DFT results

## tetragonal ordered InP0.5As0.5 [P-4m2]
PET-OMAD-S (machine-learned potential) results
average volume per atom: 26.8 Å³/atom

## trigonal AlGa2N3 [P3m1], P3m1 chemical order, 17% hetero-pairs
PET-OMAD-S (machine-learned potential) results
average volume per atom: 11.1 Å³/atom

## monoclinic WNbS3Te [Pm], +0.5% biaxial strain parallel to (001)
PBE+D3(BJ) results
average volume per atom: 19.6 Å³/atom

## tetragonal ScP2S4Br [P4/mmm]
r²SCAN results
average volume per atom: 23.4 Å³/atom

## tetragonal Pb2LaNaO6 [P4/mmm]
MACE-MPA-0 (machine-learned potential) results
average volume per atom: 15.3 Å³/atom

## MgZnHf2O6 [R3]
GGA-PBE results
average volume per atom: 11.8 Å³/atom

## ferroelectric LiTaO3 [R3c], -0.75% uniaxial strain along [11-20]
GGA-PBE results
average volume per atom: 10.8 Å³/atom
measured: unstrained LiTaO3 (R3c): volume 10.56 Å³/atom (diffraction)

## rhombohedral TiHfC [R3m], +1% biaxial strain parallel to (0001)
GGA-PBE results
average volume per atom: 15.0 Å³/atom

## trigonal AlB5N4P2 [P3m1]
LDA results
average volume per atom: 10.4 Å³/atom

## trigonal ordered InTe0.25Se0.25S0.5 [P3m1], +3% biaxial strain parallel to (0001)
PBE+D3(BJ) results
average volume per atom: 30.2 Å³/atom

## Hf2NbO6 [P-3m1]
MACE-MPA-0 (machine-learned potential) results
average volume per atom: 10.8 Å³/atom

## NaGaTe2 [R3m]
rev-vdW-DF2 results
average volume per atom: 32.2 Å³/atom

## orthorhombic TaSbO5 [Cmmm]
GGA-PBEsol results
average volume per atom: 18.5 Å³/atom

## rhombohedral PtMgO2 [R-3m], +3% uniaxial deformation along [11-20]
GGA-PBE results
average volume per atom: 11.8 Å³/atom

## monoclinic Ni3CoSi8 [C2/m], -1% biaxial strain parallel to (100)
CHGNet 0.3.0 (machine-learned potential) results
average volume per atom: 13.0 Å³/atom

## vacancy-ordered double perovskite Cs2TeCl6 [Fm-3m], at 1 GPa
GGA-PBEsol results
average volume per atom: 29.4 Å³/atom
measured: Cs2TeCl6 (Fm-3m) at ambient pressure: volume 31.69 Å³/atom (diffraction)

## Mn2SbPb [P-6m2]
GGA-PBE results
average volume per atom: 21.4 Å³/atom

## trirutile Ta2ZnO6
PET-OMat-S (machine-learned potential) results
average volume per atom: 11.9 Å³/atom
measured: Ta2ZnO6 (Pbcn): volume 11.32 Å³/atom (diffraction)

## orthorhombic ordered Hf0.5Zr0.25Ti0.25O2 [C222]
PET-OMAD-S (machine-learned potential) results
average volume per atom: 13.3 Å³/atom

## trigonal ordered Cd0.25Zn0.75S0.75Se0.25 [P3m1]
GGA-PBEsol results
average volume per atom: 21.3 Å³/atom

## Fe5Pt3Ni2 [P4/mmm], at 2.5 GPa
GGA-PBEsol results
average volume per atom: 12.3 Å³/atom

## SnSi2O6 [C2/c], +1% biaxial strain in the (100) plane
GGA-PBEsol results
average volume per atom: 12.4 Å³/atom

## cubic NbInSr2O6 [Fm-3m]
LDA results
average volume per atom: 13.3 Å³/atom
measured: NbInSr2O6 (P21/c): volume 13.35 Å³/atom (diffraction)

## orthorhombic VLaO3, ferromagnetic (010) planes stacked antiferromagnetically
GGA-PBE results
average volume per atom: 12.2 Å³/atom
measured: VLaO3 (Pnma): volume 12.08 Å³/atom (diffraction)

## monoclinic ordered CdSe0.25S0.25Te0.5 [Pm], -1.2% biaxial strain parallel to (001)
GGA-PBEsol results
average volume per atom: 29.9 Å³/atom

## Sc4C2Ge [R3m]
LDA results
average volume per atom: 17.7 Å³/atom

## tetragonal NiFeMn2 [P4mm], +1.5% uniaxial deformation along [100]
SevenNet-l3i5 (machine-learned potential) results
average volume per atom: 10.9 Å³/atom

## half-Heusler SnNiHf [F-43m], -4.5% uniaxial deformation along [111]
GGA-PBE results
average volume per atom: 18.7 Å³/atom
measured: unstrained SnNiHf (F-43m): volume 18.77 Å³/atom (diffraction)

## RbAgGeF6 [P3m1]
LDA results
remark: doubtful: it relaxed to a cell whose proportions differ from the given one's by over 8%
average volume per atom: 13.0 Å³/atom

## Pt2SiGe [Pmc21], -0.75% uniaxial strain along [100]
GGA-PBEsol results
average volume per atom: 15.6 Å³/atom

## monoclinic Se2S [C2], -1% biaxial strain parallel to (001)
PET-OMAD-S+D3(BJ) (machine-learned potential) results
remark: doubtful: it relaxed to a cell whose proportions differ from the given one's by over 8%
average volume per atom: 21.1 Å³/atom

## ZrMoCN [P-3m1], -3% biaxial strain in the (0001) plane
GGA-PBEsol results
average volume per atom: 10.9 Å³/atom